We ran r²SCAN on Sc$_3$Au$_3$Sb$_4$ in I$\bar{4}$3d, #220 and found that its bulk modulus B$_0$ is 90 GPa.
When Ca$_3$Pd$_2$C$_{12}$ in P6/mmm, #191 is calculated with r²SCAN, the bulk modulus B$_0$ is 135 GPa.
We ran r²SCAN+rVV10 on Cs$_2$TeF$_6$ in Fm$\bar{3}$m, #225 and found that its bulk modulus B$_0$ is 17 GPa.
When NbAl in Cmmm is calculated with r²SCAN, the bulk modulus B$_0$ is 154 GPa.
As measured, ZnWO4 (P2/c) has a bulk modulus of 145 GPa (wolframite, powder, high-pressure x-ray diffraction). When monoclinic ZnWO$_4$ is calculated with r²SCAN, the bulk modulus B$_0$ is 161 GPa.
We ran r²SCAN+rVV10 on BiV4O8(AsO4)3 in P-4 and found that its bulk modulus B$_0$ is 51 GPa.
When Pb$_2$(BF$_4$)F$_3$ in R$\bar{3}$m, #166 is calculated with r²SCAN+rVV10, the bulk modulus B$_0$ is 26 GPa.
We ran r²SCAN on IrSnSb in F$\bar{4}$3m, #216 and found that its bulk modulus B$_0$ is 132 GPa.